rock-salt SrO (Fm-3m) | DFT-PBEsol | mean atomic volume 16.9 Å3/atom [lab value: volume 17.18 Å³/atom (diffraction)]